Simulation summary

At the r²SCAN+rVV10 level, TaCs₃S₄ (space group Pnma, no. 62) shows a net moment of 0.00 μB per atom.
According to r²SCAN+rVV10, ZrMg₂N₂ (space group P3̄m1, no. 164) has a volume of 13.6 Å³ per atom.
According to r²SCANh, ordered In₀.₅Ga₁.₅O₃ (space group P1̄, no. 2) has a net moment of 0.00 μB per atom.
At the PBEsol level, Nb₃Se₂S₄ (space group P4₂/n, no. 86) shows an energy of formation of -0.85 eV per atom.
According to r2SCAN, TaMnN₂ (space group Cmcm, no. 63) has an energy of formation of -0.93 eV per atom.
According to r2SCAN, lithium pertechnetate (space group Cmcm, no. 63) has an energy of formation of -1.79 eV per atom.
At the r2SCAN level, MgBiTe (space group R3̄m, no. 166) shows a shear modulus of 9 GPa and a Young's modulus of 23 GPa.
At the r2SCAN level, Lu2ZnSe4 (space group Pnma) shows a density of 6.69 g/cm³, an energy above competing phases of 24 meV/atom and a cohesive energy of 4.61 eV/atom.
According to r²SCAN+rVV10, the (0001) surface of 3R-WS2 (space group R3m) has a surface energy of 0.19 J/m².
According to r2SCAN, Bi₂Pd₂RuZr₂ (space group I4/mmm, no. 139) (remark: the magnetic order is undecided) has a largest atomic moment of 0.26 μB, a magnetisation of 0.01 T, a size of the spin polarisation at Fermi level of 18 % and a lead of parallel spins over the best other order of 0.0 meV per magnetic atom.
At the r2SCAN level, Al₁₉Cu₆Se₃₂ (space group Cm, no. 8) shows an energy of formation of -0.88 eV per atom.
At the r2SCAN level, WSi (001) (space group P4/nmm, no. 129) shows a surface energy of 2.51 J/m².
At the r2SCAN level, TaTi₅C₃ (space group C2/m, no. 12) shows an energy of formation of -0.73 eV per atom.
According to r2SCAN, PtSc₂ (201) (space group Pnma, no. 62) has a surface energy of 1.41 J/m².
At the r²SCAN+rVV10 level, AlGe₂AsO₈ (space group Immm, no. 71) shows a density of 5.72 g/cm³ and a cohesive energy of 5.21 eV/atom.
According to r2SCAN, AlW₂Ti (space group Fm3̄m, no. 225) has an energy of formation of 0.23 eV per atom.
At the r²SCANh level, HfGe₅₃ (space group F4̄3m, no. 216) shows an energy of formation of 0.03 eV per atom.
According to r²SCAN+U+rVV10, Mn(H2PO3)(H2PO2) (space group Cc) has a shear modulus of 7 GPa and a Young's modulus of 20 GPa.
According to derived from the study of a defect (r²SCAN, against HSE06's band edges), and from the study of self-trapping (r²SCAN, with the carrier's self-interaction removed), Tm₂BaO₄ (space group Pnma, no. 62) has a cost of replacing a hole by a proton of -1.26 eV.
According to HSE06, CaSe (space group P63/mmc) has a calculated least direct gap of 3.52 eV and a calculated band gap with spin-orbit coupling of 3.06 eV. Experiment gives CaSe (Fm-3m) a smallest direct gap of 4.9 eV (at an unstated temperature). Experiment gives CaSe (NaCl type, Fm-3m) a band gap of 3.85 eV (single crystal, 2 K, indirect, X conduction band to Γ valence band).
At the r2SCAN level, PtNi₃Mg₂ (space group R3̄m, no. 166) shows a density of 8.43 g/cm³, an energy above competing phases of 32 meV/atom, a cohesive energy of 4.20 eV/atom and a states at Fermi level of 0.59 per eV per atom.
According to PBEsol, NiAcC₂ (111) (space group Amm2, no. 38) (ISPIN = 1) has a surface energy of 1.10 J/m².
At the r2SCAN level, Sr4NiPd3B4N4 (space group Pccm) shows a shear modulus of 59 GPa and a Young's modulus of 151 GPa.
At the r2SCAN level, Ti10O13 (space group C2/m) shows a shear modulus of 115 GPa and a Young's modulus of 292 GPa.
At the r²SCAN+rVV10 level, Sn₂CsBr₅ (space group I4/mcm, no. 140) shows a volume of 33.8 Å³ per atom. Experimentally, Sn2CsBr5 (I4/mcm) has a volume of 34.36 Å³/atom (diffraction).
According to r2SCAN, a neutral O vacancy in BaSrAlTaO6 (space group F-43m) has a change of the net moment by a vacancy of 0.00 μB.
At the an optimally tuned hybrid (PBE-based, with a spin-orbit correction) level, Mg2OSe (space group Pmmn) shows a calculated excess of the least direct gap over the band gap, by the optimally tuned hybrid of 0.03 eV.
According to r²SCAN+rVV10, the (001) surface of Nb3Se2 (space group I4/mmm) has a work function of 4.05 eV.
According to r2SCAN, TlRh₂As₂ (space group I4/mmm, no. 139) has a net moment of 0.00 μB per atom.
According to r2SCAN, TaIrBa₂O₆ (space group Fm3̄m, no. 225) has a shear modulus of 96.5 GPa and a Young's modulus of 247 GPa.
According to r²SCAN+U, Ni₄OF₆ (space group P1̄, no. 2) has a largest atomic moment of 1.73 μB, a magnetisation of 0.00 T and a lead of parallel spins over the best other order of -15.7 meV per magnetic atom.
At the an optimally tuned hybrid level, Be3SiPS2Cl3 (space group I212121) shows a calculated band gap of 5.00 eV.